DFT results

rock-salt magnesium oxide, +2% (111) biaxial strain; PBE+D3(BJ); E_strained − E_unstrained 8.701 meV atom⁻¹; average in-plane normal stress (+ tensile, − compressive) 7.261 GPa
HfAu₂Al (Fm3̄m, cubic); TPSS; D(E) averaged from about 0.2 eV below to about 0.2 eV above EF 0.303 states/eV per atom
GaBAs2 (P-4m2), +1% biaxial strain in the (001) plane; DFT (PBE); E_strained − E_unstrained 1.875 meV atom⁻¹; average in-plane normal stress (+ tensile, − compressive) 1.632 GPa
Ga2PAs (P-4m2); DFT (PBEsol); stiffness matrix element C33 122.2 GPa; stiffness matrix element C44 60.77 GPa; polycrystalline Poisson's ratio ν (Hill average) 0.242; calculated Vickers hardness (empirical relation) 7.256 GPa; polycrystalline longitudinal elastic wave velocity vl 5.437 km/s; transverse sound velocity vt of the polycrystalline aggregate 3.173 km/s
Al₃PAsSb (Imm2, orthorhombic); PET-OMAD-S (machine-learned potential) (remark: without LO-TO splitting); top zone-centre optical mode 397 cm^-1
L11 PtCu; DFT (LDA) (remark: doubtful); D(E) averaged from about 0.2 eV below to about 0.2 eV above EF 0.395 states/eV per atom
cubic indium phosphide (F4̄3m, cubic), -3% [001] uniaxial strain; GW (G₀W₀@LDA); calculated direct band gap 1.185 eV [experimental value: unstrained InP (sphalerite, F-43m): band gap 1.35 eV (at Γ)]
B₃N₂As (I4̄m2, tetragonal), +1.6% (001) biaxial strain; DFT (PBEsol); compression modulus 233 GPa
Pt (Fm-3m), at 6 GPa; GFN1-xTB (tight binding); cell volume per atom 16.8 Å³/atom [experimental value: Pt (Fm-3m) at ambient pressure: volume 15.08 Å³/atom (diffraction)]
TiAlN₂ (I4̄2d, tetragonal); DFT (PBEsol) (remark: without LO-TO splitting); top zone-centre optical mode 644 cm^-1
hexagonal close-packed zirconium, +2% (0001) biaxial strain; DFT (PBE); resistivity–mean free path product in the basal plane 15.61 10⁻¹⁶ Ω m²; product of resistivity and electron mean free path along the c direction 12.11 10⁻¹⁶ Ω m²; E_strained − E_unstrained 8.732 meV atom⁻¹; average in-plane normal stress (+ tensile, − compressive) 2.893 GPa
body-centered tetragonal indium, +1% [100] uniaxial strain; DFT (PBEsol) (remark: doubtful); E_strained − E_unstrained -0.328 meV atom⁻¹